Stillinger-Weber (force field) gives 15R-zinc sulphide (+1.5% strain applied along the [0001] axis) a cell volume per atom of 19.8 Å³/atom. In experiments on unstrained ZnS (15-layer polytype, R3m), the volume is 19.85 Å³/atom (diffraction).
rev-vdW-DF2 predicts that tantalum ditelluride (Fmm2, no. 42) has a cell volume per atom of 28.3 Å³/atom. In experiments on TaTe2 (C2/m), the volume is 26.32 Å³/atom (diffraction).
r2SCAN+D3(BJ) gives SnGeS₂Se₂ (Cm, no. 8) (+2% biaxial strain parallel to (100)) a cell volume per atom of 23.4 Å³/atom.
r2SCAN+D3(BJ)-ATM gives Ti4SnSiC2 (P-6m2) a cell volume per atom of 13.7 Å³/atom.